DFT results

Calculations on Sillén-type BaBiO2Br (Cmcm) with HSE06 yield a theoretical band gap of 4.25 eV.
With HSE06, we obtain for rock-salt KCl (Fm-3m) a theoretical band gap of 6.60 eV. Experimentally, it has a band gap of 8.4 eV (rocksalt).
Calculations on FrLaO2 (R-3m) with HSE06 yield a theoretical band gap of 3.84 eV.
With r2SCAN, we obtain for CaHgMg (Pnma, #62) a theoretical band gap of 0.00 eV.
Calculations on Hg2O4W (P2/c, #13) with r²SCAN+rVV10 yield a theoretical band gap of 2.32 eV.
With G0W0 with spin-orbit coupling, we obtain for Br4InLi (I-4, #82) a theoretical band gap of 5.32 eV.
Calculations on NTi3Zn (Pm-3m, #221) with PBEsol yield a theoretical band gap of 0.00 eV.
With HSE06, we obtain for OSeTh (P4/nmm, #129) a theoretical band gap of 1.61 eV. Experiment gives it a band gap of 1.65 eV (single crystal, single-crystal optical absorption).